According to DFT (r2SCAN), Pb2CaTe3 (space group Immm) (+1% strain along the [010] axis, no transverse cell relaxation) has an average electron effective mass of 0.18 m₀.
According to r²SCAN+D3(BJ), CO2 (space group Pa-3) (remark: without LO-TO splitting) has a highest Γ-point phonon frequency of 2395 cm⁻¹. Measurements on CO2 (alpha-CO2 (cubic), Pa-3) find a highest zone-centre phonon of 2344 cm⁻¹ (film, 65 K, infrared transmission spectroscopy).
At the DFT (PBEsol) level, Ga3Al3AgSr (space group P4mm) shows an atomic volume of 20.0 Å³/atom.
At the DFT (PBEsol) level, Ni3PdMn3Fe7 (space group P4mm) (remark: doubtful) shows a formation energy of 0.00 eV/atom.
According to LAK, cubic BaSi2 (under biaxial strain of +1.2% in the (001) plane) has a calculated minimum direct band gap of 0.362 eV. Measurements on BaSi2 (Pnma) find a smallest direct gap of 1.39 eV (film, 500 nm, 295 K, direct absorption edge from photocurrent spectrum).
At the SevenNet-0+D3(BJ) (machine-learned potential) level, C8H2Br4O4 (space group C2/m) shows a lowest zone-center optical phonon frequency (negative if imaginary) of 38.59 cm⁻¹.
According to r²SCAN+rVV10, SnO (space group Pmn21) (shear strain of +4.5% between the [100] and [001] directions) has a hole eff. mass (directional harmonic avg.) of 0.720 m₀.
According to SCAN0, AlAsO4 (space group C2221) has a calculated Eg of 7.48 eV.
According to DFT (PBEsol), In2B2Al3P7 (space group R3m) has an atomic volume of 19.2 Å³/atom.
At the SevenNet-l3i5 (machine-learned potential) level, ZnCd3Mg2O6 (space group P2/m) (-0.5% uniaxial strain parallel to [010]) shows a strain energy of 0.137 meV/atom and a uniaxial stress (tension positive) of -0.727 GPa.
At the HSE06+D3 level, tetragonal CHN (space group I4mm) (pressure: 4 GPa) shows a calculated minimum direct band gap of 7.671 eV.
According to v2-sregTM, YGaO3 (space group R3c) has a hole eff. mass (directional harmonic avg.) of 2.330 m₀.
At the WC level, CoMo (space group Pmma) shows a calculated Eg of 0.00 eV.
At the hybrid DFT (HSE06) level, Mn2AgSbTe4 (space group I-42m) (remark: not the ground state) shows a hole eff. mass (directional harmonic avg.) of 0.728 m₀ and a maximum spin magnetic moment on a single atom of 4.653 μ_B.
According to DFT (r2SCAN), CdHfF6 (space group P4/mmm) (-1.5% biaxial strain in the (001) plane) has a strain energy of 7.637 meV/atom and a mean in-plane stress σ∥ (positive = tensile) of -3.822 GPa.
At the PET-OMat-S (machine-learned potential) level, PdCo5 (space group P-3m1) shows a bulk modulus K of 178 GPa.
According to DFT (r2SCAN), Ga2Rh2ZrHfMg2 (space group P-4m2) (ordered, space group P-4m2, 100% unlike pairs) has a length of lattice vector a of 4.561 Å, a c lattice constant of 6.466 Å, a ρ of 8.193 g/cm^3 and an average nearest-neighbor distance ⟨dNN⟩ of 2.783 Å.
According to DFT (r2SCAN), Sr2Se3 (space group P-1) has a calculated Eg of 1.38 eV.
At the DFT (r2SCAN) level, CaAg2SiSSe3 (space group Cm) shows a Debye temperature from elastic constants of 164.4 K.
At the hybrid DFT (HSE06) level, Mn3MgSe2Te2 (space group P3m1) (keeping the MgZn3Se2Te2 lattice) shows a maximum spin magnetic moment on a single atom of 4.534 μ_B.
According to AM05, Bi2FeZr3Hf3 (space group P-62m) has a formation energy of -0.37 eV/atom.
According to rVV10, VNb2WSe8 (space group Pmm2) has an atomic volume of 22.2 Å³/atom.
At the DFT (r2SCAN) level, Fe6AlGe (space group P-6m2) (spins ferromagnetic) shows a formation energy of -0.09 eV/atom.
At the DFT (r2SCAN) level, La2BaO2 (space group I4/mmm) (under biaxial strain of +3% in the (110) plane) (remark: doubtful: the average over energy may be far from the value at the Fermi level itself, and can even change the other way) shows a mean density of states in a window of roughly ±0.2 eV centred on EF of 0.872 states/eV per atom.
According to RS-DDH, S (space group P3221) (+1.5% uniaxial strain parallel to [0001]) has a calculated Eg of 3.58 eV. When unstrained S (Fddd) is measured, the band gap is 2.6 eV (300 K).
According to r²SCAN+rVV10, CoZrSi (space group Pnma) (under biaxial strain of +2.4% in the (010) plane) has a mean density of states in a window of roughly ±0.4 eV centred on EF of 0.672 states/eV per atom, a strain energy of 15.89 meV/atom and a mean in-plane stress σ∥ (positive = tensile) of 6.973 GPa.
According to DFT (PBEsol), Ga2BP2As (space group I-4m2) has an average electron effective mass of 0.30 m₀.
According to DFT (PBEsol), AlNbN (space group P4/nmm) has a formation energy of -0.67 eV/atom.
According to hybrid DFT (HSE06), ordered Ni5Se0.5S3.5 (space group P1) (remark: doubtful: it includes the strain energy of another functional's geometry) has a formation energy of -0.33 eV/atom.
At the SCAN+rVV10 level, PbH4 (space group C2/c) shows a calculated Eg of 4.23 eV.
At the hybrid DFT (HSE06) level, GaMnNO (space group Pca21) (remark: not the ground state) shows a total magnetic moment per atom of 1.25 μ_B/atom.
At the MACE-MPA-0 (machine-learned potential) level, Al2VTi3N2 (space group P3m1) shows an atomic volume of 12.8 Å³/atom.